Computed values

[v2-sregTM] manganese ditelluride (Cmce, no. 64): net magnetic moment = 1.01 μB/atom
[DFT (r2SCAN)] CoPt7 (I4/mmm): net magnetic moment = 0.49 μB/atom
[DFT (PBEsol)] Fe6In2SnSb (P-6m2), spins alternating (11-20) planes: net magnetic moment = 0.00 μB/atom
[PBEsol+U+SOC] RbFeO6I (P312, no. 149), under 20 GPa pressure: net magnetic moment = 0.22 μB/atom
[SOGGA] Y2CoNi4Si3 (P-4m2, no. 115): net magnetic moment = 0.21 μB/atom
[HSE12s] Sc2MnCdC (P4/mmm): net magnetic moment = 0.00 μB/atom
[GAM] ilmenite nickel titanate (remark: not the ground state): net magnetic moment = 0.40 μB/atom; vs experimental value: saturation moment per atom = 0.446 μB (in a saturating field, 1.5 K, pulsed-field magnetisation)
[DFT (PBEsol)] FeCo8 (I4/mmm), -2% uniaxial strain along [100]: net magnetic moment = 1.70 μB/atom
[DFT (PBEsol)] BaSrPbRuO6 (F-43m, no. 216) (remark: not the ground state): net magnetic moment = 0.32 μB/atom
[rMS-RPBEl] iron monophosphide (I4/mmm, no. 139): net magnetic moment = 0.00 μB/atom
[DFT-LDA] WCo5Pd2 (Fmmm, no. 69): net magnetic moment = 0.56 μB/atom
[DFT (r2SCAN)] MnSnGe (I4mm), spins up-up-down-down: net magnetic moment = 0.00 μB/atom
[DFT (r2SCAN)] MoMnIrGe (F-43m, no. 216) (remark: doubtful): net magnetic moment = 0.52 μB/atom
[rMGGAC] La2CrCu3P4 (P-4m2, no. 115): net magnetic moment = 0.01 μB/atom
[DFT (r2SCAN)] Cr2Cu2SbS6 (C2/m, no. 12), two-up, one-down spin sequence: net magnetic moment = 0.13 μB/atom
[N12] NaLiCuF6 (P-31c, no. 163): net magnetic moment = 0.11 μB/atom